{"formula": "iron uranium oxide Fe2UO6", "sg": "P4_2/mnm", "xc": "r²SCAN", "calculated VBM–CBM gap [eV]": 1.56}
{"formula": "WSe2 (tungsten(IV) selenide)", "sg": "P-6m2", "case": "start: r²SCAN", "xc": "GW (G₀W₀@r2SCAN)", "calculated VBM–CBM gap [eV]": 1.86, "measured": "WSe2 (P-6m2): optical gap 1.74 eV (film, 1 layer, 12 K, micro-photoluminescence)"}
{"formula": "Nd2 O4", "sg": "C2/m", "xc": "HSE06", "remark": "4f levels left out", "calculated VBM–CBM gap [eV]": 5.26}
{"formula": "lithium aluminum silicide Li14Al2Si3", "sg": "R3m", "xc": "PBE", "calculated VBM–CBM gap [eV]": 0.00}
{"formula": "Ti5MoSb2", "sg": "P42/mcm", "xc": "r²SCAN", "calculated VBM–CBM gap [eV]": 0.00}
{"formula": "lead gold sulfide PbAu2S2", "sg": "C2/c", "xc": "HSE06", "calculated VBM–CBM gap [eV]": 1.55}
{"formula": "strontium calcium copper hydride SrCaCuH6", "sg": "F-43m", "xc": "r²SCAN", "calculated VBM–CBM gap [eV]": 0.00}
{"formula": "K2WF7", "sg": "P1", "xc": "r2SCAN+U", "calculated VBM–CBM gap [eV]": 2.07}
{"formula": "jadeite (NaAlSi2O6)", "xc": "DD-r2SCANH", "calculated VBM–CBM gap [eV]": 9.77}
{"formula": "intermetallic BaRhBi", "sg": "P2_13", "xc": "HSE06", "calculated VBM–CBM gap [eV]": 0.00}
{"formula": "cesium thallium aluminum fluoride Cs2Tl2Al3F13", "sg": "P2/m", "xc": "r2SCAN+rVV10", "calculated VBM–CBM gap [eV]": 4.98}
{"formula": "lithium manganese fluoride Li2MnF4", "sg": "P2_1/c", "xc": "r2SCAN+U", "calculated VBM–CBM gap [eV]": 4.57}
{"formula": "calcium europium hydride CaEu2H6", "sg": "P-62m", "xc": "HSE06", "calculated VBM–CBM gap [eV]": 1.92}
{"formula": "CsSrVO4", "sg": "P21/m", "xc": "PBE", "calculated VBM–CBM gap [eV]": 3.94}
{"formula": "lithium vanadium nitride Li2VN2", "sg": "Ibam", "xc": "HSE06", "calculated VBM–CBM gap [eV]": 1.04}
{"formula": "1T-WTe2", "sg": "P-3m1", "xc": "r2SCAN+rVV10", "calculated VBM–CBM gap [eV]": 0.00, "measured": "WTe2 (1T', 6-layer polytype): band gap 0.06 eV (quantum spin Hall monolayer on bilayer graphene/6H-SiC, ARPES)"}